DFT results

trigonal Ti₆N (P3̄1m) (+0.5% (0001) biaxial strain) was studied in PET-OMat-S (machine-learned potential), where its lowest optical phonon at the zone centre (negative if imaginary) equals 164.0 cm⁻¹.

trigonal HfZrTiMnAl₃ (P3m1) was studied in HSE06 (remark: doubtful: it includes the strain energy of another functional's geometry), where its formation energy equals -0.3 eV/atom.

Within GAM, cubic PtSi₂ (Fm3̄m) (remark: without LO-TO splitting) is found to have a highest zone-center phonon frequency of 316 cm-1.

Within PBEsol0+SOC, LiSc2NbO6 (R3) is found to have a lowest optical phonon at the zone centre (negative if imaginary) of 167.6 cm⁻¹.

Within WC, orthorhombic ZrMn₂B₄ (Imm2) is found to have a density of states within about 0.4 eV of the Fermi level of 0.504 states/eV per atom, a spin polarisation near the Fermi level of 25.33 % and a largest spin moment on one atom of 2.025 μB.

Within MACE-MPA-0 (machine-learned potential), PdPtAgGa (I4/mmm) (-1% biaxial strain in the (001) plane) is found to have a volume of 16 Å³/atom.

Within HSE12s, tetragonal TiIn₃ (I4/mmm) is found to have an elastic constant C13 of 45.47 GPa, an elastic constant C33 of 141.6 GPa, an elastic constant C44 of 41.70 GPa, a Poisson's ratio (Hill average) of 0.273, a longitudinal speed of sound in a polycrystal of 4.307 km/s and a transverse speed of sound in a polycrystal of 2.405 km/s.

orthorhombic CdBe₂S₂Se (C222) was studied in GLLB-SC (remark: doubtful), where its hole mass (harmonic mean over directions) equals 0.495 m_e.

Within PBEsol, trigonal Pd₂In₃ (P3̄m1) (under uniaxial strain of -2% in the [112̄0] direction) is found to have a density of states within about 0.2 eV of the Fermi level of 0.290 states/eV per atom and a uniaxial stress, positive in tension of -1.983 GPa.

tetragonal CoNiCd₂ (P4/mmm) was studied in r²SCAN+rVV10 (remark: doubtful), where its net magnetic moment equals 0.4 μB/atom.

tetragonal LaTiPd₂Zn (I4̄m2) was studied in SevenNet-l3i5 (machine-learned potential), where its formation energy equals -0.6 eV/atom.

tetragonal magnesium boronitride (Mg₃BN₃) (P4/mmm) (+1.5% (001) biaxial strain) was studied in LDA, where its volume equals 11 Å³/atom. Experimentally, unstrained Mg3BN3 (P63/mmc) has a volume of 12.46 Å³/atom (diffraction).